First-principles data

We ran DFT (PBEsol) on GaNbO4 (space group C2/m) (-0.75% biaxial strain in the (010) plane) and found that its volume is 12.3 Å³/atom. Experiment gives unstrained GaNbO4 (C2) a volume of 12.59 Å³/atom (diffraction).

When ordered In0.5Sc0.5N (space group P3m1) (-1% biaxial strain in the (0001) plane) is calculated with DFT (PBEsol), the volume is 14.7 Å³/atom.

We ran DFT-LDA on brucite (MgH2O2) (+6.75% shear strain between [0001] and [1-100]) and found that its computed band gap is 4.65 eV.

When VWSi4 (space group F222) is calculated with SCAN (remark: doubtful: it includes the strain energy of another functional's geometry), the formation energy is -0.28 eV/atom.

When NbNi9Ga2 (space group P4/mmm) (+2% biaxial strain in the (001) plane, other dimensions held) is calculated with DFT (PBE) (remark: doubtful: the average over energy may be far from the value at the Fermi level itself, and can even change the other way), the density of states within about 0.4 eV of the Fermi level is 0.567 states/eV per atom.

When alpha-Sn (space group Fd-3m) (-1.5% biaxial strain in the (001) plane) is calculated with DFT-LDA, the lowest optical phonon at the zone centre (negative if imaginary) is 196.4 cm⁻¹.

We ran HSE06@PBE on Cd3Zn3Se2Te4 (space group P3m1) (+3% uniaxial strain along [1-100]) and found that its computed band gap is 0.77 eV.

When LiAgGeS3 (space group P21) (+2% biaxial strain in the (001) plane) is calculated with revPBE+D3(BJ), the energy relative to the unstrained cell is 2.770 meV/atom and the mean in-plane stress, positive in tension is 1.119 GPa.

We ran PW91 on MnFe2Ni3 (space group P2/m) and found that its net magnetic moment is 1.73 μB/atom.

We ran PBE+D3(BJ) on WSTe (space group R3m) (-0.5% biaxial strain in the (0001) plane) and found that its energy relative to the unstrained cell is 0.755 meV/atom and its mean in-plane stress, positive in tension is -1.118 GPa.

We ran DFT (PBE) on Li2LaPb (space group Fm-3m) and found that its bulk modulus is 40 GPa.

When GaTaC2 (space group R3m) is calculated with MACE-MPA-0 (machine-learned potential), the elastic constant C44 is 46.89 GPa, the Poisson's ratio (Hill average) is 0.331, the longitudinal speed of sound in a polycrystal is 5.193 km/s, the transverse speed of sound in a polycrystal is 2.609 km/s and the elastic Debye temperature is 366.4 K.

We ran r2SCAN meta-GGA on InAlBN3 (space group P3m1) and found that its mean electron effective mass is 0.28 m_e.

We ran r2SCAN meta-GGA on WTi3Si3Ge (space group Pm) (-1.2% biaxial strain in the (001) plane) and found that its lattice constant a is 4.834 Å, its lattice constant b is 2.982 Å, its lattice constant c is 8.216 Å, its density is 6.791 g/cm³, its mean distance to the nearest neighbour is 2.619 Å and its shortest distance from Si to its first shell of neighbours is 2.591 Å.

When AgBiS2 (space group R-3m) is calculated with revPBE, the volume is 23.5 Å³/atom. As measured, AgBiS2 (P-3m1) has a volume of 22.79 Å³/atom (diffraction).

We ran DFT (PBEsol) on In2AlSbAs2 (space group P3m1) (+1.6% biaxial strain in the (0001) plane) and found that its strain normal to the (0001) plane is -0.945 %.

We ran PET-OMat-S (machine-learned potential) on CoNiSi4 (space group C2/m) (-3.6% uniaxial strain along [100]) and found that its energy relative to the unstrained cell is 9.195 meV/atom and its uniaxial stress, positive in tension is -6.636 GPa.

When InGa3Te2Se2 (space group P3m1) (-0.8% biaxial strain in the (0001) plane) is calculated with PBE+D3(BJ), the lattice constant a is 3.960 Å, the lattice constant c is 16.57 Å, the density is 5.438 g/cm³, the mean distance to the nearest neighbour is 2.574 Å, the shortest distance from In to its first shell of neighbours is 2.609 Å and the longest distance from In to its first shell of neighbours is 2.645 Å.

We ran GFN1-xTB (tight binding) on ordered W0.75Mo0.25Te0.25Se1.75 (space group Pm) (-1.5% biaxial strain in the (001) plane) (remark: doubtful: it relaxed to a cell whose proportions differ from the given one's by over 8%) and found that its energy relative to the unstrained cell is 4.342 meV/atom and its mean in-plane stress, positive in tension is -2.251 GPa.

When ordered Sr2Hg0.5Cd0.5Ge (space group R-3m) (at 2 GPa) is calculated with PET-MAD-S 1.6 (machine-learned potential), the volume is 28.5 Å³/atom.

We ran SevenNet-0 (machine-learned potential) on Li2NbOsO6 (space group R3) and found that its shear modulus (Hill average) is 64.73 GPa, its Young's modulus (Hill average) is 163.5 GPa, its elastic constant C11 is 187.4 GPa, its elastic constant C12 is 55.38 GPa, its elastic constant C13 is 88.73 GPa and its elastic constant C33 is 202.3 GPa.

We ran SevenNet-l3i5 (machine-learned potential) on Y3Sc2InN6 (space group Cm) and found that its formation energy is -1.43 eV/atom.

We ran DFT-LDA on cubic PbZrO3 and found that its volume is 13.9 Å³/atom. As measured, PbZrO3 (Pbam) has a volume of 14.27 Å³/atom (100 K, diffraction).

We ran DFT (PBEsol) on HfSb (space group Pm-3m) (on the lattice of HfPb) (remark: without LO-TO splitting) and found that its highest zone-center phonon frequency is 116 cm-1.